First-principles data

MACE-MPA-0 (machine-learned potential) gives Nb2TiVO8 (Cm) (+0.75% uniaxial strain along [010]) an average volume per atom of 13.5 Å³/atom.
rigid-ion Morse (force field) predicts that MgZn4O5 (R3m) has an average volume per atom of 11.7 Å³/atom.
PET-OMat-S (machine-learned potential) predicts that B2 RuAl has a longitudinal acoustic velocity (polycrystalline average) of 6.418 km/s, an isotropic aggregate V$_S$ of 3.498 km/s and an elastic-constant Debye temperature T$_D$ of 487.0 K.
DFT-PBE predicts that CuPt-ordered Ga$_2$AsSb (R3m) has a ρ$_{calc}$ of 5.175 g cm⁻³, an average nearest-neighbor distance of 2.549 Å, a lattice parameter a of 4.240 Å and an average nearest-neighbor distance at the 4-coordinate Ga site of 2.598 Å.
DFT (r2SCAN) predicts that LiNi6P4 (P-6m2) has a density of states within about 0.4 eV of the Fermi energy of 0.478 states/eV per atom.
MACE-MPA-0 (machine-learned potential) predicts that Hg$_3$S$_2$Se (Cm) has a K$_0$ of 44 GPa.
DFT-PBE gives CuGaCr2Se6 (R3) (remark: doubtful: it includes the strain energy of another functional's geometry) an E$_f$ of -0.35 eV per atom.
As measured, unstrained Nb2O5 (monoclinic, P2/m) has a band gap of 3.1 eV (powder, diffuse reflectance spectroscopy). DFT (r2SCAN) predicts that niobium pentoxide (P2/m) (-3% uniaxial strain along [010], other dimensions held) has a calculated band-gap energy of 2.33 eV.
DFT-PBE predicts that Mn6SnBi (P-6m2) (-3% biaxial strain in the (11-20) plane) has a max. atomic spin moment m$_s$ of 1.735 μB, an energy relative to the unstrained structure of 21.46 meV atom⁻¹ and an average in-plane stress (tensile positive) of -8.368 GPa.
PET-MAD-S 1.6 (machine-learned potential) predicts that a 2D slab of HfSSe (+0.5% biaxial strain in its plane) has a wavenumber of the lowest-lying optical phonon at the Brillouin zone centre (negative if imaginary) of 115.7 cm⁻¹.
DFT (r2SCAN) gives Sn$_2$VSc (Pmn2$_1$) (spins ferromagnetic) a net spin moment of 0.41 μ_B/atom.
PBEsol+U gives VLaLiO$_4$ (P4/nmm) (spins alternating (100) planes) a max. atomic spin moment m$_s$ of 0.712 μB and a ΔE with respect to the FM-initialized state of 0.54 meV per V atom.